Computed values

| formula | space group | case | functional | remark | result | observed |
|---|---|---|---|---|---|---|
| NiGa8Sn7F40 | P1 | - | DFT (r2SCAN) | the magnetic order is undecided | magnetic moment 0.04 μB/atom | - |
| cubic Ti-W compound TiW₇ | Im3̄m, No. 229 | - | DFT (r2SCAN) | - | formation energy -0.06 eV/atom | - |
| kesterite AgCuZnSnS₄ | - | - | r2SCAN+rVV10 | - | shear modulus 23 GPa; Young's modulus 63 GPa | - |
| rhombohedral Y₁₈AgCu₅Si₆S₄₂ | R3, No. 146 | (112̄0) facet | DFT (r2SCAN) | - | surface energy 0.68 J/m2 | - |
| monoclinic Rb₄BiIn(IO₃)₁₀ | C2, No. 5 | nonmagnetic calculation | r2SCANh | - | computed least direct gap 4.40 eV; density 5.11 g/cm³ | - |
| rhombohedral CdAl₄As₄Se | R3m, No. 160 | - | hybrid DFT (HSE06) | - | computed least direct gap 2.37 eV | - |
| rhombohedral BOYS (Sr₃Y(BO₃)₃) | R3̄, No. 148 | Znᵢ | DFT (r2SCAN) | - | binding energy of one added Zn atom -3.86 eV; voltage for one added Zn atom -1.93 V; volume that one added Zn atom takes up 23.9 Å³; change of the cell's net moment with one Zn atom added 0.00 μB | - |
| trigonal bismuth magnesium telluride (Bi₄MgTe₇) | P3̄m1, No. 164 | - | HSE06+D3 | - | formation energy -0.38 eV/atom | - |
| triclinic bismuth orthotantalate (BiTaO₄) | P1̄, No. 2 | Coᵢ | r2SCAN, against HSE06's band edges | - | defect's deepest level, from the nearer band edge 1.80 eV | - |
| tetragonal lithium strontium platinum silicide (LiSr₂Pt₄Si₃) | P4̄m2, No. 115 | - | DFT (r2SCAN) | - | formation energy -0.97 eV/atom | - |
| NdCoGa | Pnma | - | DFT (r2SCAN) | 4f moments left out | largest atomic moment 1.54 μB; magnetisation 0.00 T; size of the spin polarisation at Fermi level 0.00 %; lead of parallel spins over the best other order -56 meV per magnetic atom | - |
| orthorhombic dicalcium germanide | - | (001) facet | r2SCAN+rVV10 | - | surface energy 0.83 J/m2 | - |
| hexagonal Sr-Zn-Sn compound Sr₂ZnSn₃ | P6₃/mmc, No. 194 | - | DFT (r2SCAN) | - | volume 30.4 Å³/atom | - |
| orthorhombic CuAlSeS | I2₁2₁2₁, No. 24 | - | DFT (r2SCAN) | - | computed least direct gap 1.83 eV | - |
| TmFe3Si2 | P6/mmm | - | DFT (r2SCAN) | - | volume 14.0 Å³/atom | - |
| tetragonal CuAlGeSe₄ | I4̄, No. 82 | - | the study of doping limits (r2SCAN+rVV10, against HSE06's band edges) | - | n-type doping limit below the conduction-band bottom 0.66 eV; p-type doping limit above the valence-band top 0.33 eV | - |
| Ir3Si5 | P21/c | - | DFT (r2SCAN) | - | volume 14.8 Å³/atom | - |
| trigonal Zn-Al compound ZnAl₂ | P3̄m1, No. 164 | (011̄2) facet | DFT (r2SCAN) | - | surface energy 0.90 J/m2 | - |
| wurtz-stannite Cu₂HgSiS₄ | - | - | HSE06+D3 | - | computed least direct gap 1.82 eV; computed band gap with spin-orbit coupling 1.82 eV; density 5.37 g/cm³; energy above competing phases -29 meV/atom | density = 5.218 g/cm³ (wurtz-stannite, 300 K, X-ray) |
| monoclinic Zn₂Si₂As₃P | C2, No. 5 | (111̄) facet | HSE06, as a correction to r2SCAN+rVV10 | about 0.3 eV less on a face of like energy | ionisation energy by HSE06 5.50 eV; electron affinity by HSE06 3.73 eV | - |
| SrLu2Se4 | Pnma | - | DFT (r2SCAN) | - | density 6.70 g/cm³; energy above competing phases -27 meV/atom; cohesive energy 5.14 eV/atom | density = 6.74 g/cm³ (CaFe2O4 type, X-ray density) |
| orthorhombic CsSmSiS₄ | P2₁2₁2₁, No. 19 | (001) facet | r2SCAN+rVV10 | - | surface energy 0.25 J/m2 | - |
| tetragonal Ag₂ZnGeTe₄ | I4̄, No. 82 | start: HSE06 | GW (G₀W₀@HSE06) | - | computed band gap 1.16 eV | - |
| ErTa3C4 | Cmmm | - | DFT (r2SCAN) | - | elongation of the equilibrium shape 1.06; flatness of the equilibrium shape 1.01; share of the equilibrium shape on its main form of face 68 %; mean surface energy of the equilibrium shape 1.53 J/m²; formation energy of a 5 nm particle -0.528 eV per atom; sphericity of the equilibrium shape 0.81 | - |
| tetragonal Ag₂MgSiS₄ | I4̄2m, No. 121 | - | r2SCAN+rVV10 | - | bulk modulus 67 GPa | - |
| tetragonal palladium tin arsenide (Pd₈Sn₂As) | P4/mmm, No. 123 | (113) facet | DFT (r2SCAN) | - | work function 4.73 eV | - |
| monoclinic wolframite scandium orthoniobate | - | start: r²SCAN | G₀W₀@r2SCAN | - | least direct gap by G0W0 from r2SCAN 5.52 eV; excess of the least direct gap over the band gap by G0W0 from r2SCAN 0.04 eV | optical gap = 4.8 eV (from a fit with excitons, not a Tauc plot, at room temperature, by diffuse reflectance, on a powder) |
| chalcopyrite GaSb₀.₅As₀.₅ | - | - | RPBE | relaxed again to a volume 9% larger than its try's | adsorption energy of C by RPBE 4.07 eV | - |
| monoclinic palladium iridium oxide (PdIrO₄) | P2/m, No. 10 | (101̄) facet | DFT (r2SCAN) | on (10−1), next to O and Pd | energy of H2's fragments side by side in r2SCAN -1.84 eV | - |
| Sc6Mg3O | R-3m | - | DFT (r2SCAN) | - | density 2.79 g/cm³; energy above competing phases 82 meV/atom; cohesive energy 3.81 eV/atom; states at Fermi level 0.85 per eV per atom | - |
| monoclinic C₆H₄O₄N₂ | P2₁/c, No. 14 | - | r2SCAN+rVV10 | - | depth of the self-trapped hole's level 1.13 eV; hole self-trapping energy 0.35 eV | - |
| orthorhombic lanthanum zinc arsenide (LaZn₃As₃) | Pnma, No. 62 | - | the study of doping limits (r2SCAN, against HSE06's band edges) | - | n-type doping limit below the conduction-band bottom -0.29 eV; p-type doping limit above the valence-band top -0.60 eV; lower doping limit -0.60 eV | - |